Calculated properties

Calculations on CsCl-type CaHg (Pm-3m) with HSE06 yield a calculated band-gap energy of 0.00 eV. Experiment gives CaHg (Pm-3m) a band gap of 0 eV (B2 (CsCl type), a metal, no gap).

Calculations on rhombohedral Ga4NAs2P (R3m) (at a pressure of 2.5 GPa) with r2SCAN yield a calculated band-gap energy of 0.00 eV.

Calculations on ZnCdSn2O6 (R3) with HSE06@PBE yield a calculated band-gap energy of 2.68 eV.

Calculations on SbSe2 (P-3m1) with r²SCAN+rVV10 yield a calculated band-gap energy of 0.00 eV.

Calculations on hexagonal Pd3Al (P63/mmc) with HSE06 yield a calculated band-gap energy of 0.00 eV.

Calculations on orthorhombic Fe2Au5Si (Pbam) with PBEsol+SOC (remark: not the ground state) yield a calculated band-gap energy of 0.00 eV.

Calculations on trigonal Ti2SnPtS8 (P3m1) (under biaxial strain of -2.4% in the (0001) plane) with r²SCAN+rVV10 yield a calculated band-gap energy of 0.31 eV.

With HSE06, we obtain for tetragonal MgCdZn2S4 (I-42m) (under biaxial strain of +0.75% in the (001) plane) a calculated band-gap energy of 3.17 eV.

With HSE06@PBE, we obtain for monoclinic KHgTe (C2/m) a calculated band-gap energy of 0.91 eV.

Calculations on kesterite-type copper zinc germanium sulfide with r2SCAN yield a calculated band-gap energy of 1.03 eV. In experiments on Cu2ZnGeS4 (I-4), the band gap is 2.25 eV (single crystal, spectroscopic ellipsometry at room temperature).

With PBEsol, we obtain for triclinic Cu2HgSnS2Se2 (P1) (at a pressure of 2 GPa) a calculated band-gap energy of 0.00 eV.

With r²SCAN+D3(BJ), we obtain for trigonal SnPt2S4Se2 (P3m1) ((0001) plane strained biaxially by +1.5%, remaining dimensions unchanged) a calculated band-gap energy of 0.66 eV.

Calculations on monoclinic CaO6I2 (C2/c) with optB88-vdW yield a calculated band-gap energy of 3.37 eV.

Calculations on cubic MnCo7 (Fm-3m) (under biaxial strain of +0.5% in the (110) plane) with r2SCAN yield a calculated band-gap energy of 0.00 eV.

Calculations on rhombohedral CrV2MoO6 (R3) with AM05 yield a calculated band-gap energy of 0.00 eV.

Calculations on NaBrF6 (R-3m) with HSE06 yield a calculated band-gap energy of 5.10 eV.